DFT results

formula & space group & case & experimental value & theory & remark & result \\
\hline
SnSi4CGe4 & R3m & - & - & GFN1-xTB (tight binding) & - & softest optical mode frequency at q = 0 (negative if unstable) -91.76 cm⁻¹ \\
Ga2CaAs2 & R-3m & -1% uniaxial strain along [11-20] & - & PET-OMAD-S (machine-learned potential) & - & softest optical mode frequency at q = 0 (negative if unstable) 71.75 cm⁻¹ \\
TiSc3N4 & Pm-3m & - & - & RPBE & - & softest optical mode frequency at q = 0 (negative if unstable) 197.1 cm⁻¹ \\
HfZrO4 & P2/c & - & - & r²SCAN & - & softest optical mode frequency at q = 0 (negative if unstable) 113.0 cm⁻¹ \\
cerium hexaboride (CeB6) & Pm-3m & +1% uniaxial strain along [111], other dimensions held & - & SevenNet-l3i5 (machine-learned potential) & - & softest optical mode frequency at q = 0 (negative if unstable) 136.1 cm⁻¹ \\
Pb2SSe & P4/mmm & - & - & BLYP & - & softest optical mode frequency at q = 0 (negative if unstable) -64.68 cm⁻¹ \\
Sn2NiAuAg4 & P-4m2 & - & - & PET-OMat-S (machine-learned potential) & - & softest optical mode frequency at q = 0 (negative if unstable) 50.67 cm⁻¹ \\
RuAl & P4/mmm & on the lattice of RuNi & - & PBE & - & softest optical mode frequency at q = 0 (negative if unstable) 265.5 cm⁻¹ \\
RuMo & P4/mmm & - & - & PET-OMat-S (machine-learned potential) & - & softest optical mode frequency at q = 0 (negative if unstable) 131.8 cm⁻¹ \\
Sn2CuAu & Pmma & - & - & PBEsol & - & softest optical mode frequency at q = 0 (negative if unstable) 32.35 cm⁻¹ \\
VCuRbN2 & P-4m2 & - & - & PET-OMat-S (machine-learned potential) & - & softest optical mode frequency at q = 0 (negative if unstable) 58.14 cm⁻¹ \\
GeSiO4 & Cmmm & on the lattice of SnSiO4 & - & rigid-ion Morse (force field) & - & softest optical mode frequency at q = 0 (negative if unstable) -229.0 cm⁻¹ \\
hafnium silicon selenide (HfSiSe) & P4/nmm & +1% biaxial strain in the (001) plane & - & r²SCAN & - & softest optical mode frequency at q = 0 (negative if unstable) 90.13 cm⁻¹ \\
NbSTe & P-6m2 & on the lattice of TiSTe & - & rVV10 & - & softest optical mode frequency at q = 0 (negative if unstable) 21.23 cm⁻¹ \\
4H-carborundum & - & +3.6% biaxial strain in the (0001) plane, other dimensions held & unstrained SiC (4-layer polytype, P63mc): electronic permittivity = 6.56 (in the basal plane, long-wavelength limit of Cauchy fit to measured indices) & PBE & - & softest optical mode frequency at q = 0 (negative if unstable) 189.8 cm⁻¹; mean electronic dielectric constant ε_∞ 7.326 \\
Ba2ZrPbO6 & I4/m & - & - & SevenNet-l3i5 (machine-learned potential) & - & softest optical mode frequency at q = 0 (negative if unstable) 12.03 cm⁻¹ \\
Al4P2AsSb & Pmm2 & at 8 GPa & - & CHGNet 0.3.0+D3(BJ) (machine-learned potential) & doubtful: it relaxed to a cell whose proportions differ from the given one's by over 8% & softest optical mode frequency at q = 0 (negative if unstable) -34.51 cm⁻¹ \\
TiCoGd2O6 & Fm-3m & - & - & PET-OMat-S (machine-learned potential) & - & softest optical mode frequency at q = 0 (negative if unstable) -276.2 cm⁻¹ \\
Ga2TeS & R-3m & - & - & PET-OMat-S (machine-learned potential) & - & softest optical mode frequency at q = 0 (negative if unstable) 42.06 cm⁻¹ \\
CuPt-ordered GaInSb2 & - & - & - & PBEsol & - & softest optical mode frequency at q = 0 (negative if unstable) 34.95 cm⁻¹ \\
Al2PSb & R3m & - & - & LDA & - & softest optical mode frequency at q = 0 (negative if unstable) 70.69 cm⁻¹ \\
Mg3SeTe2 & Imm2 & - & - & PBEsol & - & softest optical mode frequency at q = 0 (negative if unstable) 49.07 cm⁻¹; mean electronic dielectric constant ε_∞ 5.381; static refractive index n(0) averaged over directions 2.320 \\
Al3In2As3Sb2 & R3m & - & - & MACE-MPA-0 (machine-learned potential) & - & softest optical mode frequency at q = 0 (negative if unstable) 27.13 cm⁻¹ \\
2H-molybdenum(IV) telluride & P63/mmc & +2.4% uniaxial strain along [1-100] & - & r2SCAN+rVV10 & - & softest optical mode frequency at q = 0 (negative if unstable) 23.09 cm⁻¹ \\